DFT results

TiSi₂C₃ [P3m1] | PET-OMAD-S (machine-learned potential) (remark: without LO-TO splitting) | highest zone-center phonon frequency: 859 cm-1
RuNaF₆ [R3̄] | DFT (PBEsol) (remark: doubtful: it relaxed to a cell whose proportions differ from the given one's by over 8%) | largest spin moment on one atom: 1.722 μB
BiZnLiF₆ [P3] | SCAN+rVV10 | mean electron effective mass: 0.70 m_e
BiK₂LiCl₆ [R3] | WC | computed smallest direct gap: 3.837 eV
AuAg₂Na₃F₆ [C2/m] | HISS+SOC | computed band gap: 4.2 eV
In₆As₂Se₃S [C2] | DFT (PBEsol) | transverse speed of sound in a polycrystal: 2.186 km/s | elastic Debye temperature: 254.7 K
SnPd₂Mg₂ [Immm] | BEEF-vdW | volume: 19 Å³/atom
Al₆CuIr₂ [P3̄m1] | optB88-vdW | density of states within about 0.2 eV of the Fermi level: 0.443 states/eV per atom
CuK₂Br [Cmcm] | HSE06 hybrid DFT | volume: 37 Å³/atom
LiIBr₂ [P6₃/mmc] | BEEF-vdW | computed band gap: 0.8 eV
Pt3Se4Te2 [P3m1], at 2 GPa | HSE06+D3(BJ) | density of states within about 0.2 eV of the Fermi level: 0.240 states/eV per atom
Mg4Zn4Se3S5 [P1] | r2SCAN meta-GGA | static dielectric constant: 8
CuLiTi₄ [Cmmm], at the lattice parameters of Zr₄LiCu | HSE06 hybrid DFT | density of states within about 0.2 eV of the Fermi level: 0.532 states/eV per atom
Ge6S2Te3Se [Cm] | DFT (PBEsol) | volume: 23 Å³/atom
AlGa₂InP₄ [P3m1] | DFT (PBEsol) | lowest optical phonon at the zone centre (negative if imaginary): 50.86 cm⁻¹ | mean lattice thermal conductivity at 300 K: 34.43 W/(m K) | lattice thermal conductivity across the c axis at 300 K: 40.11 W/(m K) | mean lattice thermal conductivity at 300 K with a single isotope of each element: 35.32 W/(m K)
Ag₄Ti₃Sc [I4mm], at the lattice parameters of Zr₃ScAg₄ | DFT (PBEsol) | density of states within about 0.2 eV of the Fermi level: 0.788 states/eV per atom
hafnium diselenide [P6₃mc] | r2SCAN+rVV10 (remark: without LO-TO splitting) | highest zone-center phonon frequency: 232 cm-1
B2 InPd | SevenNet-l3i5 (machine-learned potential) | volume: 18 Å³/atom
V₃HfC₄ [Pmm2] | PET-OMat-S (machine-learned potential) | shear modulus (Hill average): 42.25 GPa | Young's modulus (Hill average): 117.7 GPa | Poisson's ratio (Hill average): 0.393 | longitudinal speed of sound in a polycrystal: 6.157 km/s | transverse speed of sound in a polycrystal: 2.586 km/s | elastic Debye temperature: 375.5 K
InAlGaBP₄ [Pm] | PET-OMAD-S (machine-learned potential) | energy of mixing from GaAl2BP4 and GaIn2BP4 in the Amm2 structure: 11.45 meV/atom
SrO3 [Aea2] | HSE06 hybrid DFT | density: 3.885 g/cm³ | mean distance to the nearest neighbour: 1.709 Å | lattice constant a: 6.080 Å | lattice constant b: 6.407 Å | lattice constant c: 5.952 Å | mean distance from the Sr site to its 12 nearest neighbours: 2.813 Å
AlBN₂ [P4̄m2], at a pressure of 7.5 GPa | HSE06+BSE | refractive index at 589 nm with excitons: 2.266
AlIn₃As₃Sb [R3m] | HSE06 hybrid DFT | volume: 29 Å³/atom
Zn₂SnMgTe₄ [C2/m] | HSE06 hybrid DFT | computed band gap: 0.0 eV
AuBa₂P [Fm3̄m] | PET-OMat-S (machine-learned potential) | bulk modulus: 36 GPa
Ta2O5 [Cmmm], at 3 GPa | AM05 | computed smallest direct gap: 2.746 eV; vs lab value: Ta2O5 (Amm2) at ambient pressure: band gap 4.0 eV (powder, diffuse reflectance)
In2Ga5AlN8 [P3m1] | r2SCAN meta-GGA (remark: doubtful: two programs disagree under PBEsol) | formation energy: -0.6 eV/atom
BaRbSb [P6₃/mmc] | AM05 | lowest optical phonon at the zone centre (negative if imaginary): 54.39 cm⁻¹
Rh₂LaB₂O [I4/mmm] | r2SCAN meta-GGA | lattice constant a: 3.886 Å | lattice constant c: 10.07 Å | density: 8.348 g/cm³ | mean distance to the nearest neighbour: 1.952 Å | shortest distance from O to its first shell of neighbours: 1.538 Å | longest distance from O to its first shell of neighbours: 1.538 Å
CsCl-type InRh | r2SCAN+rVV10 | volume: 16 Å³/atom; vs lab value: volume 16.32 Å³/atom (diffraction)
Ga₅P₂AsSb₂ [R3m] | DFT (PBEsol) | volume: 24 Å³/atom
Sn₂HfTe₆ [P3̄m1] | BEEF-vdW | volume: 34 Å³/atom